DFT results

| formula | symmetry | case | method | remark | result | lab value |
|---|---|---|---|---|---|---|
| ScS | P63/mmc | - | HSE06 | doubtful: it includes the strain energy of another functional's geometry | formation energy per atom -2.05 eV per atom | ScS (Fm-3m): formation enthalpy -413 kJ/mol (powder, 298 K, mass-loss Knudsen effusion) |
| VCo3 | Pm-3m | - | OFR2 | - | average DOS within approximately ±0.2 eV of the Fermi level 0.728 states/eV per atom; mean Fermi speed 2.905 10⁵ m/s | - |
| Nb5Sn(100) surface | Cmmm | 4.6 Å thick film | r2SCAN+SOC | doubtful: it includes the strain energy of another functional's geometry | E_surf 1.98 J/m^2 | - |
| K2SCl6 | Fm-3m | neutral Cl vacancy (V_Cl), 36 atoms per supercell | PBEsol | - | total spin magnetic moment of the cell 0.999 μ_B; largest local magnetic moment (spin contribution) 0.346 μ_B | - |
| Ca3Al2Si2(010) surface | Immm | 8.9 Å thick film | PBEsol | - | workfunction 3.33 eV | - |
| NbW3(110) surface | Fm-3m | 6.7 Å thick film | HSE12s+SOC | - | calculated energy band gap 0.00 eV | - |
| CdZn4O5 | I-4 | P substituting for O (P_O) (next to 1 Cd and 3 Zn), 1 of 15 replaced | r2SCAN | - | total spin magnetic moment of the cell 1 μ_B; largest local magnetic moment (spin contribution) 0.332 μ_B | - |
| BaIrRhCu(11-20) surface | R3m | 4.3 Å thick film | HSE06 | doubtful | workfunction 3.80 eV | - |